RuAl2 in Fddd, Os substituting for Ru, 1 in 8 | HSE06 hybrid DFT (remark: doubtful: the step to a band edge, which was taken from another method's bands, may not hold here) | calculated largest eigenvalue gap in the neighborhood of the Fermi level 0.662 eV | calculated energy separation between the highest filled and lowest empty states 0.662 eV; vs measured: undoped RuAl2 (Fddd): band gap = 0.3 eV (polycrystal, 95% dense, Arrhenius fit of resistivity above 500 K)
Al5 Cu1 Ir4 in No. 123 | r2SCAN+D3(BJ) | heat of formation -0.90 eV per atom
La4Sn2O in I4/mmm, (100) surface, 12.1 Å film | rev-vdW-DF2 | E$_{vac}$ − E$_F$ 3.10 eV
Ag2 Al3 Cu7 in No. 44, neutral vacant Cu site (site 2 of 4), relative to the pure elements, supercell of 36 atoms | r2SCAN+D4 (remark: doubtful: it includes the strain energy of another functional's geometry) | E$_f$ 0.88 eV
Ag1 Pt1 Zr4 in No. 123, (101) slab, 9.5 Å thick | r2SCAN meta-GGA | E$_{vac}$ − E$_F$ 3.16 eV
Sc5Ir4Pd in P4/mmm, (110) surface, 8.9 Å film | r2SCAN meta-GGA | surface energy σ 1.91 J/m2
Co4 Hf1 Zr3 in No. 47, neutral vacant Zr site (site 2 of 2), 32-atom supercell | HSE06 hybrid DFT | electronic density of states near the Fermi level (within about 0.4 eV) 0.672 states/eV per atom
Al3 Ga2 Mg2 in No. 12, (100) slab, 4.7 Å thick | DFT (PBEsol) | electronic density of states near the Fermi level (within about 0.2 eV) 0.407 states/eV per atom
Bi3 O1 Se3 in No. 176 | r2SCAN+SOC (remark: doubtful) | electronic density of states near the Fermi level (within about 0.4 eV) 0.319 states/eV per atom
MgZr5In6 in P-1 | DFT (PBEsol) | electronic density of states near the Fermi level (within about 0.4 eV) 0.602 states/eV per atom
Al1 In6 P7 in No. 160 | PET-MAD-S 1.6 (machine-learned potential) | heat of formation -0.41 eV per atom
Ge2 Ru2 Sc1 in No. 139, neutral Ge self-interstitial, 25-atom supercell | optB88-vdW | electronic density of states near the Fermi level (within about 0.4 eV) 0.499 states/eV per atom
N4 Nb2 Ta1 V1 in No. 156 | DFT-LDA | electronic density of states near the Fermi level (within about 0.4 eV) 0.182 states/eV per atom
Al1 Au4 Ti3 in No. 139 | PET-OMat-S (machine-learned potential) | Voigt–Reuss–Hill shear modulus 28.67 GPa | Hill-averaged Young's modulus 80.19 GPa | elastic stiffness constant C$_{11}$ 177.4 GPa | elastic stiffness constant C$_{12}$ 83.77 GPa | elastic stiffness constant C$_{13}$ 130.7 GPa | elastic stiffness constant C$_{33}$ 145.2 GPa
KNaAu2Se2 in Amm2, neutral Se-on-Au antisite, 24-atom cell | HSE06 hybrid DFT (remark: doubtful) | net spin magnetization integrated over the cell 0.250 Bohr magnetons | largest local spin magnetic moment μ$_{spin}$ 0.070 Bohr magnetons
Si1 Sn1 in No. 58, (100) slab, hydrogen-terminated film, 12.0 Å thick | HSE06 hybrid DFT | ionization energy 5.15 eV